Computed values

| Formula | Space group | Case | measured | Functional | Remark | Result |
|---|---|---|---|---|---|---|
| MgAl$_2$S$_2$Se$_2$ | R-3m, rhombohedral | -2.4% (0001) biaxial strain | - | MACE-MPA-0+D3(BJ) (machine-learned potential) | - | elastic strain energy 10.08 meV/atom; mean in-plane stress σ$_∥$ (positive = tensile) -3.169 GPa |
| stannic oxide | P6$_3$mc, hexagonal | +4.5% biaxial (0001) strain at constant perpendicular cell length | unstrained SnO2 (P42/mnm): static permittivity 9 (ceramic) | PBE+D3(BJ) | doubtful | static relative permittivity 11 |
| Hf$_3$ZrO$_8$ | Cmmm, orthorhombic | - | - | PBE0@PBE | - | calculated lowest direct band-gap energy E$_{dir}$ 6.134 eV |
| ThZn2 | P6/mmm | +2.4% shear strain between [1-100] and [11-20] | - | DFT (PBEsol) | - | density of states N(E) averaged over approximately E$_F$ ± 0.2 eV 0.989 states/eV per atom; elastic strain energy 1.977 meV/atom; shear stress τ 1.298 GPa |
| TaAsCl | P-3m1, trigonal | - | - | PBE+D3(BJ) | - | volume per atom 19 Å^3/atom |
| Bi$_2$FeAlO$_6$ | C2/m, monoclinic | 4 GPa | - | DFT (PBEsol) | - | volume per atom 11 Å^3/atom |
| Pb$_2$CoCdO$_4$ | P4/mmm, tetragonal | - | - | DFT (PBEsol) | doubtful | largest on-site spin moment 1.667 μ_B |
| W$_2$Mo$_3$ | C2/m, monoclinic | - | - | DFT (PBE) | - | volume per atom 16 Å^3/atom |
| HfWTi$_2$O$_8$ | Cm, monoclinic | +4.5% [010] uniaxial strain | - | DFT (PBEsol) | - | calculated bandgap energy 0.0 eV |
| BiNbBr$_8$ | C2/m, monoclinic | -0.75% (001) biaxial strain | - | DFT-LDA | - | calculated lowest direct band-gap energy E$_{dir}$ 0.572 eV |
| calcium selenogallate | I-4, tetragonal | - | - | PBE+U | - | hole effective mass (harmonic mean over directions) 1.036 mₑ |
| β-BiPd | - | +1.6% biaxial (100) strain at constant perpendicular cell length | - | WC | - | density of states N(E) averaged over approximately E$_F$ ± 0.4 eV 0.454 states/eV per atom |
| tungsten(VI) oxide | Cmcm, orthorhombic | uniaxial ε_[100] = -3%, ε$_⊥$ = 0 | - | DFT (PBE) | - | longest O bond length in the first coordination shell 1.899 Å |
| SrCu$_2$O$_3$ | Cmmm, orthorhombic | -3.6% biaxial (010) strain at constant perpendicular cell length | - | DFT (PBEsol) | - | density of states N(E) averaged over approximately E$_F$ ± 0.2 eV 0.314 states/eV per atom; elastic strain energy 29.94 meV/atom; mean in-plane stress σ$_∥$ (positive = tensile) -10.33 GPa |
| 1T-SnSSe | - | - | SnSSe (alloy, P-3m1): band gap 1.59 eV (nanostructure, diffuse reflectance) | HSEsol | - | calculated bandgap energy 1.4 eV |
| Li3N-type sodium nitride | - | shear strain of +1.12% between the [0001] and [1-100] directions | - | DFT (PBEsol) | - | mean nearest-neighbour (NN) spacing 2.458 Å; shortest N–X distance (X in the first shell) 2.359 Å; longest N bond length in the first coordination shell 2.557 Å |
| Cr$_2$Bi | I4/mmm, tetragonal | - | - | DFT (PBEsol) | doubtful | formation energy from the elements 0.7 eV per atom |
| hcp lithium metal | P6$_3$/mmc, hexagonal | - | - | PET-OMAD-S (machine-learned potential) | - | lowest ω$_{opt}$(Γ) (< 0 if imaginary) 126.2 1/cm |
| MoAg | Pmma | - | - | EAM (force field) | - | lowest ω$_{opt}$(Γ) (< 0 if imaginary) 61.46 1/cm |
| LiCaHGeO$_4$ | P2$_1$, monoclinic | - | - | DFT (PBEsol) | - | formation energy from the elements -2.2 eV per atom |
| Ge$_4$Si | Imma, orthorhombic | - | - | DFT (PBEsol) | - | volume per atom 22 Å^3/atom |
| lithium sulphate | Cmcm, orthorhombic | - | - | DFT (PBE) | - | effective mass of electrons 0.67 mₑ |
| PbGe$_7$ | P3m1, trigonal | - | - | PET-OMat-S (machine-learned potential) | - | formation energy from the elements 0.1 eV per atom |
| MoAl2 | I4/mmm | - | - | DFT (PBEsol) | - | density of states N(E) averaged over approximately E$_F$ ± 0.2 eV 0.913 states/eV per atom; average v$_F$ 3.057 10⁵ m/s |
| AlGaSe$_2$Te | R3m, rhombohedral | - | - | rev-vdW-DF2 | - | density of states N(E) averaged over approximately E$_F$ ± 0.2 eV 0.267 states/eV per atom |
| RbKCd$_2$F$_6$ | Fm-3m, cubic | - | - | r2SCAN meta-GGA | - | effective mass of electrons 0.45 mₑ |
| GeSi2O6 | C222 | +3% biaxial strain in the (001) plane | - | rigid-ion Morse (force field) | - | volume per atom 15 Å^3/atom |
| Pt$_2$PdCoSi$_4$ | Pm, monoclinic | - | - | PET-OMat-S (machine-learned potential) | - | volume per atom 14 Å^3/atom |
| Si$_7$C$_6$Ge | R3m, rhombohedral | 2 GPa | - | DFT-LDA | - | volume per atom 12 Å^3/atom |
| 1T-PtSe2 | P-3m1 | - | volume 20.18 Å³/atom (diffraction) | r²SCAN+rVV10 | doubtful: it relaxed to a cell whose proportions differ from the given one's by over 8% | volume per atom 21 Å^3/atom |
| Lu2ScInN4 | I-4m2 | -2.25% biaxial strain in the (110) plane | - | DFT (PBEsol) | - | volume per atom 12 Å^3/atom |
| lutetium scandate | R3m, rhombohedral | - | - | DFT (PBE) | - | effective mass of electrons 0.91 mₑ |